## tetragonal Co3FePrSi4 in I4/mmm
r²SCAN results
enthalpy of formation: -0.53 eV per atom

## monoclinic AlBO3 in C2/c
G0W0@r²SCAN results
offset of the lowest direct bandgap above the fundamental bandgap in one-shot GW before excitonic corrections: 0.26 eV

## KLa(O2)2 in I-42d
r²SCAN results
enthalpy of formation: -1.94 eV per atom

## monoclinic Mn2O4H in Pc
r²SCAN+U results
calculated density: 4.77 g/cm3
formation energy with respect to competing phases: 24 meV per atom
total density of states (TDOS) at E_F: 0.02 per eV per atom

## NbPtIn in P-62m
r²SCAN results
atomic volume: 17.8 Å^3/atom

## colquiriite-type VCaLiF6, element: Li
r²SCAN results
binding energy averaged over all Li atoms in the crystal: 3.83 eV per atom
average voltage for full Li extraction: 3.83 V
volume expansion on Li insertion, relative to the empty host: -1.4 %
energy of the fully Li-extracted structure relative to competing phases: -5 meV per atom
cathode specific energy vs. Li metal: 485 Wh/kg

## Li3FeO4 in I-42m
r²SCAN+U results
atomic volume: 10.4 Å^3/atom

## monoclinic Al2Au2Y in C2/m, ISPIN = 1
r²SCAN results
calculated density: 8.66 g/cm3
cohesive energy: 4.27 eV per atom
total density of states (TDOS) at E_F: 0.506 per eV per atom

## trigonal CoSrTeO6 in P312
r²SCAN+U results
calculated density: 5.15 g/cm3
formation energy with respect to competing phases: 1 meV per atom

## LiBiO2 in P4mm
HSE06 results
calculated minimum direct band gap: 2.46 eV

## orthorhombic MgLi2S2 in Pmn21
r²SCAN results
magnetic moment: 0.00 μB/atom

## hexagonal Ru3Mn3BAs2 in P-62m
r²SCAN results
calculated density: 8.84 g/cm3
formation energy with respect to competing phases: 250 meV per atom
cohesive energy: 4.64 eV per atom
total density of states (TDOS) at E_F: 0.64 per eV per atom

## Na8LiTe in Cmcm
GGA-PBE results
enthalpy of formation: -0.26 eV per atom

## Bi2SeS2 in R3m
r²SCAN+D4 results
magnetic moment: 0.00 μB/atom

## Rb2MnF6 in P63mc
GGA-PBE results
largest atomic magnetic moment: 2.39 Bohr magnetons
magnetic polarization J: 0.22 T
lowest energy among non-FM spin configurations, referenced to FM: 0.0 meV per magnetic atom

## hexagonal Au3KS2 in P63mc
HSEsol results
magnetic moment: 0.00 μB/atom

## monoclinic PdNa2Br4 in P21/c
r²SCAN+rVV10 results
enthalpy of formation: -1.17 eV per atom

## orthorhombic In11Sr3 in Immm
r²SCAN results
magnetic moment: 0.00 μB/atom

## Ta5Zn18 in P4/mmm, no spin
r²SCAN results
atomic volume: 15.0 Å^3/atom

## hexagonal SnMgNa2 in P63/mmc
r²SCAN results
calculated density: 2.85 g/cm3
formation energy with respect to competing phases: -39 meV per atom
cohesive energy: 2.07 eV per atom

## orthorhombic CoFeNb in Cmcm
r²SCAN results
largest atomic magnetic moment: 2.72 Bohr magnetons
magnetic polarization J: 1.26 T
unsigned degree of spin polarisation at E_F: 28 %
lowest energy among non-FM spin configurations, referenced to FM: 4 meV per magnetic atom

## monoclinic YSbO4 in P2/c
GGA-PBEsol results
magnetic moment: 0.00 μB/atom

## trigonal Ta2Sr2Ba2O9 in P-3m1
r²SCAN, harmonic results
min. optical phonon freq. at Γ (DFT-r2SCAN, neg. if imag.): -113 1/cm
r2SCAN maximum zone-center phonon frequency without the nonanalytic correction: 843 1/cm
lowest r2SCAN vibrational frequency among modes that double the unit cell (negative for an imaginary mode): -132 1/cm
frequency of the leading phonon instability in r²SCAN (negative, 0 if no mode is unstable): -132 1/cm
ω_max (r2SCAN): 860 1/cm

## tetragonal K2Ca(OH)2Se·6H2O in P4mm
r²SCAN+rVV10 results
magnetic moment: 0.00 μB/atom

## double perovskite WNiSr2O6 in I4/m
r²SCAN results
enthalpy of formation: -2.64 eV per atom

## InBr in Pm-3m
HSEsol results
atomic volume: 29.6 Å^3/atom
experiment: InBr (Cmcm): volume 32.67 Å³/atom (diffraction)

## cubic TaHg2NaF6 in Fm-3m
HSE06 results
calculated minimum direct band gap: 3.76 eV

## orthorhombic LiO3 in Imm2, compare: mixture
GGA-PBE results
equilibrium volume V_0 (GGA-PBE): 10.32 Å^3/atom
GGA-PBE formation energy E_form: -0.629 eV per atom
maximum atomic magnetic moment (PBE): 0.22 Bohr magnetons
experiment: volume 9.78 Å³/atom (diffraction)

## orthorhombic TaUKO6 in Cmme
r²SCAN results
enthalpy of formation: -2.99 eV per atom

## Cu3FeCl6 in R-3
r²SCAN+rVV10 results
calculated bandgap: 0.12 eV

## Ruddlesden-Popper Fe2Sr3O6
HSE06 results
atomic volume: 13.8 Å^3/atom

## CsV3Sn4Sb in P6/mmm
r²SCAN results
calculated density: 5.77 g/cm3
formation energy with respect to competing phases: 66 meV per atom
cohesive energy: 3.55 eV per atom
total density of states (TDOS) at E_F: 0.48 per eV per atom